## BeTe (F-43m)
HSE06 hybrid DFT results
net magnetic moment: 0.00 μB/atom

## Mn2FeGa3 (Cmce), (001) surface
r2SCAN meta-GGA results
work function: 4.59 eV

## cadmium beryllium telluride Cd3BeTe4 (P-43m)
r2SCAN meta-GGA results
electronic permittivity by r2SCAN: 7.43

## copper nitride Cu64N (Fm-3m), ISPIN = 1
r2SCAN meta-GGA results
formation energy: 0.03 eV/atom

## ZrPd6Au intermetallic (P4/mmm)
r2SCAN meta-GGA results
formation energy: -0.50 eV/atom

## CuHg2BSe4 (I-42m)
r2SCAN+rVV10 results
density: 7.35 g/cm³
energy above competing phases: 78 meV/atom
cohesive energy: 2.98 eV/atom

## rubidium copper manganese telluride RbCuMnTe2 (I-4m2)
r2SCAN+rVV10 results
largest atomic moment: 4.16 μB
magnetisation: 0.00 T
lead of parallel spins over the best other order: -125 meV per magnetic atom

## La2Ni2Ag intermetallic (Immm)
r2SCAN+rVV10 results
formation energy: -0.25 eV/atom

## MgZr3Pd12 (P4/mmm)
r2SCAN meta-GGA results
net magnetic moment: 0.00 μB/atom

## indium aluminum nitride InAl2N3 (P63mc)
r2SCAN+rVV10 results
volume: 12.0 Å³/atom

## magnesium hafnium oxide Mg2HfO4 (C2/m)
derived from r2SCAN, and from the RPA on the lowest face (on RPBE's orbitals, with r2SCAN's relaxation) results
Griffith toughness by the RPA: 0.525 MPa √m

## strontium gallium oxide Sr2Ga2O5 (Pbca)
r2SCAN meta-GGA results
bulk modulus: 71 GPa

## barium gallium nitride BaGaN (Cmcm), neutral vacant nitrogen site, under nitrogen-rich conditions
r2SCAN meta-GGA results
formation energy: 0.80 eV

## chalcopyrite cadmium germanium diphosphide (I-42d)
HSE06+D3 results
calculated least direct gap: 1.95 eV
calculated band gap with spin-orbit coupling: 1.94 eV
density: 4.74 g/cm³
energy above competing phases: -30 meV/atom
measured: band gap = 1.8 eV, band gap = 1.72 eV, density = 4.48 g/cm³ (chalcopyrite)

## Ca5ZnO6 (C2/m)
r2SCAN+rVV10 results
depth of the self-trapped electron's level: 1.98 eV
electron self-trapping energy: 0.40 eV

## gallium tin sulfide Ga2Sn2S5 (Pna21)
r2SCAN meta-GGA results
shear modulus: 17 GPa
Young's modulus: 42 GPa

## IrCu3 intermetallic (Pnma)
r2SCAN meta-GGA results
shear modulus: 70 GPa
Young's modulus: 187 GPa

## Mg8Pb intermetallic (I4/mmm)
r2SCAN meta-GGA results
volume: 23.1 Å³/atom

## LaAu4 intermetallic (I4/mmm), (001) surface plane
r2SCAN meta-GGA results
surface energy: 0.87 J/m2

## Bi6TiO8(PO4)2 (C2)
HSE06 hybrid DFT results
calculated least direct gap: 4.06 eV

## calcium gallium oxide Ca3Ga2O6 (I4/mmm)
HSE06 hybrid DFT results
volume: 12.2 Å³/atom

## TmOCl (R-3m)
vdW-DF3-opt2 results
volume: 18.3 Å³/atom

## lead titanium oxide (Amm2)
RPA on RPBE's orbitals, for r2SCAN+rVV10's lowest face results
surface energy by the RPA: 1.05 J/m²

## Sr2AlO3Br (P4/nmm)
r2SCAN+U, at the ground state's structure results
estimated depth of Ce³⁺'s 5d level below the conduction band: 1.06 eV